Q: What does DFT (PBEsol) give for HfO4V in Pc?
A: The volume is 10.4 Å^3/atom.

Task: estimate the SevenNet-l3i5 (machine-learned potential) result for Hf3Mo3Sn2 in R32 (+2.4% biaxial strain in the (11-20) plane).
Answer: volume 19.3 Å^3/atom

Task: estimate the DFT (PBEsol) result for tetragonal Si2W.
Answer: volume 13.4 Å^3/atom
Experiment gives it a volume of 13.48 Å³/atom (diffraction).

Q: What does DFT (PBE) give for NbO8TiV2 in Pmmm (+0.8% [100] uniaxial strain)?
A: The volume is 10.8 Å^3/atom.

Task: estimate the rVV10 result for MoSTe3W in P3m1.
Answer: volume 24.3 Å^3/atom

Q: What does DFT (PBE) give for Cd4HgS2Te3 in Cm ((100) in-plane biaxial strain of -1%)?
A: The volume is 31.7 Å^3/atom.

Q: What does revPBE+D3(BJ) give for Al3AsP2 in P3m1 ((0001) in-plane biaxial strain of +1.6%)?
A: The volume is 21.0 Å^3/atom.

Task: estimate the DFT (PBE) result for As2BGa2Sb in Cm.
Answer: volume 21.9 Å^3/atom

Task: estimate the DFT (PBEsol) result for BiHfLiO6Zr in F-43m (9 GPa).
Answer: volume 12.9 Å^3/atom

Task: estimate the MACE-MPA-0 (machine-learned potential) result for PbSn in P3m1 (remark: doubtful: it relaxed to a cell whose proportions differ from the given one's by over 8%).
Answer: volume 34.4 Å^3/atom

Q: What does DFT (LDA) give for alpha-MoO3 (-1% [100] uniaxial strain)?
A: The volume is 11.8 Å^3/atom.
In the lab, unstrained MoO3 (Pnma) shows a volume of 12.69 Å³/atom (diffraction).

Task: estimate the DFT (PBEsol) result for Ge3Sn in P6_3mc ((0001) in-plane biaxial strain of +0.5%).
Answer: volume 25.9 Å^3/atom

Q: What does SevenNet-l3i5 (machine-learned potential) give for CdPbSeTe in Amm2 (2 GPa)?
A: The volume is 29.2 Å^3/atom.

Q: What does MACE-MPA-0 (machine-learned potential) give for C14 Laves phase Mg2Yb?
A: The volume is 28.0 Å^3/atom.
In experiments on it, the volume is 28.33 Å³/atom (diffraction).

Task: estimate the DFT (PBEsol) result for Ge11Sn in P3m1.
Answer: volume 24.1 Å^3/atom

Task: estimate the PET-OMAD-S+D3(BJ) (machine-learned potential) result for YAgO2 in P63/mmc.
Answer: volume 15.8 Å^3/atom

Task: estimate the DFT (r2SCAN) result for BC2Ta in P3m1.
Answer: volume 10.4 Å^3/atom

Task: estimate the DFT (r2SCAN) result for BiCu3InPd in P-6m2 (2 GPa).
Answer: volume 16.7 Å^3/atom

Task: estimate the EAM (force field) result for B2 AuMg ((111) in-plane biaxial strain of -1.5%).
Answer: volume 18.7 Å^3/atom
When unstrained AuMg (Pm-3m) is measured, the volume is 17.48 Å³/atom (diffraction).

Q: What does rigid-ion Morse (force field) give for GeMg2O6Si in R3 (ordered, space group R3, 100% unlike pairs)?
A: The volume is 9.2 Å^3/atom.

Q: What does MACE-MPA-0 (machine-learned potential) give for CaFe2Te4 in Imma (remark: doubtful: it relaxed to a cell whose proportions differ from the given one's by over 8%)?
A: The volume is 28.5 Å^3/atom.

Q: What does Stillinger-Weber (force field) give for HgZnSe2 in P3m1 (+2% biaxial strain in the (0001) plane)?
A: The volume is 25.8 Å^3/atom.

Task: estimate the SevenNet-l3i5 (machine-learned potential) result for ReMn5Pt2 in P4/mmm (-3% biaxial strain in the (001) plane) (remark: doubtful: it relaxed to a cell whose proportions differ from the given one's by over 8%).
Answer: volume 13.4 Å^3/atom

Task: estimate the DFT (PBEsol) result for LaO6RbSn2 in I-42m.
Answer: volume 13.5 Å^3/atom